First-principles data

Formula; Symmetry; Case; Theory; Volume [Å³/atom]; observed
c-boron arsenide; -; -; SCAN; 13.6; volume 13.63 Å³/atom (diffraction)
Sr₅CaN₂Bi₂; I4/mmm; -; PET-OMAD-S (machine-learned potential); 26.8; -
Nowotny–Juza lithium zinc phosphide; -; -; r2SCAN+D3(BJ); 15.1; volume 16.08 Å³/atom (diffraction)
LaYNb₂O₈; C2; -; PET-OMAD-S (machine-learned potential); 13.0; -
kotulskite (palladium monotelluride); -; -; PET-OMAD-S (machine-learned potential); 21.1; volume 21.17 Å³/atom (diffraction)
2H-copper indium oxide; -; -; SCAN; 13.7; CuInO2 (R-3m): volume 13.60 Å³/atom (diffraction)
Mg₄Ag₄BiSb₃; P4̄3m; -; GGA-PBEsol; 23.0; -
LiBeAs; P4/nmm; -; PET-OMAD-S (machine-learned potential); 14.1; volume 14.57 Å³/atom (diffraction)
TiSi₃C₄; P4̄m2; ε_biax = +2% in the (001) plane; GFN1-xTB (tight binding); 11.5; -
K₄CdSb₂; R3̄m; -; GGA-PBEsol; 43.0; -
calcium nitride hydride (Ca₂NH); R3̄m; -; GGA-PBEsol; 15.6; Ca2NH (Fd-3m): volume 16.28 Å³/atom (293 K, diffraction)
fcc titanium; -; ε_biax = -0.8% in the (111) plane; MEAM (force field); 17.5; unstrained Ti (P63/mmc): volume 17.64 Å³/atom (diffraction)
rorisite (CaFCl); P4/nmm; ε_biax = -1.5% in the (001) plane; PET-OMat-S (machine-learned potential); 17.6; unstrained CaFCl (P4/nmm): volume 17.23 Å³/atom (diffraction)
calcite-type ScBO3; R-3c; -; GGA-PBE; 10.2; volume 9.93 Å³/atom (diffraction)
defect chalcopyrite cadmium gallium telluride; -; -; DFT-LDA; 30.1; volume 31.32 Å³/atom (diffraction)
gallium arsenide (GaAs); -; ε_[110] = +2.4%, uniaxial; Tersoff (force field); 22.8; unstrained GaAs (F-43m): volume 22.59 Å³/atom (diffraction)
NiAs-type scandium monotelluride; -; -; optB88-vdW; 26.0; -
MgTiB₄; Pmmm; -; PET-OMAD-S (machine-learned potential); 8.9; -
stishovite (silica); -; ε_[110] = -1%, uniaxial; PET-MAD-S 1.6 (machine-learned potential); 7.7; unstrained SiO2 (P42/mnm): volume 7.77 Å³/atom (diffraction)
rock-salt scandium antimonide; Fm3̄m; under 1.5 GPa; MACE-MPA-0 (machine-learned potential); 25.0; ScSb (Fm-3m) at ambient pressure: volume 24.87 Å³/atom (diffraction)
aluminum antimonide (AlSb); -; ε_[110] = +3%, uniaxial; GGA-PBE; 30.7; unstrained AlSb (F-43m): volume 28.86 Å³/atom (diffraction)
baddeleyite titanium dioxide; -; -; GGA-PBE; 10.0; volume 8.68 Å³/atom (diffraction)
LiPt₃; Pm3̄m; -; DFT-LDA; 13.7; -
L12 MgAg₃; -; ε_biax = -1.6% in the (001) plane; GGA-PBEsol; 16.8; unstrained MgAg3 (Pm-3m): volume 17.34 Å³/atom (diffraction)